{"formula": "tetragonal HfPd8", "sg": "I4/mmm, #139", "xc": "MACE-MPA-0 (machine-learned potential)", "remark": "without LO-TO splitting", "highest-frequency Γ mode without LO–TO splitting [cm⁻¹]": 185}
{"formula": "Fe3GaIn2", "sg": "P4/mmm", "xc": "PBEsol+DMFT", "largest long-lived d-shell local moment in the paramagnetic state [Bohr magnetons]": 1.623, "highest instantaneous on-site magnetic moment of the d electrons [Bohr magnetons]": 2.196, "quasi-particle mass in units of the bare band mass": 3.246}
{"formula": "monoclinic Na2Li2ZrS2O2", "sg": "C2/m, #12", "xc": "SCAN", "average electron effective mass [m_e]": 1.68}
{"formula": "Cr3SnO8", "sg": "P2", "xc": "DFT-PBEsol", "optical reflectivity at a wavelength of 589 nm [%]": 25.56, "refractive index at 589 nm": 2.840, "imaginary refractive index (589 nm)": 0.718, "refractive index at 193 nm": 1.834, "imaginary refractive index (193 nm)": 1.653}
{"formula": "rhombohedral PbCdSTe", "sg": "R3m, #160", "case": "at 1 GPa", "xc": "vdW-DF-cx", "average volume per atom [Å³/atom]": 26.4}
{"formula": "1T'-tantalum ditelluride", "sg": "C2/m, #12", "expt.": "volume 26.32 Å³/atom (diffraction)", "xc": "r2SCAN+D3(BJ)", "average volume per atom [Å³/atom]": 26.5}
{"formula": "rhombohedral TaTi3Si4C8", "sg": "R3m, #160", "case": "at 4 GPa", "xc": "DFT-PBEsol", "average volume per atom [Å³/atom]": 11.5}
{"formula": "rhombohedral germanium carbide (GeC)", "sg": "R3m, #160", "case": "on the lattice of SiC", "xc": "DFT-PBEsol", "harmonic average of the effective mass of holes over crystal directions [m_e]": 0.448}
{"formula": "orthorhombic Cu2HgGeS2Se2", "sg": "Fmm2, #42", "xc": "DFT (r2SCAN)", "length of lattice vector a [Å]": 7.970, "unit-cell parameter b [Å]": 8.011, "c-axis length [Å]": 10.79, "density [g/cm^3]": 5.997, "average distance from each atom to its closest neighbor [Å]": 2.349}
{"formula": "orthorhombic hydrogen chloride (HCl)", "sg": "Pnma, #62", "case": "at 3 GPa", "xc": "HSE06+D3", "computed Eg^dir [eV]": 7.405, "harmonic average of the effective mass of holes over crystal directions [m_e]": 1.193}
{"formula": "monoclinic Sr2Ni2SnSi3", "sg": "Cm, #8", "case": "+0.75% uniaxial strain along [100]", "xc": "hybrid DFT (HSE06)", "computed bandgap [eV]": 0.00}
{"formula": "rhombohedral hexabromodisilane (SiBr3)", "sg": "R-3, #148", "xc": "DD-r2SCANH", "computed Eg^dir [eV]": 7.024}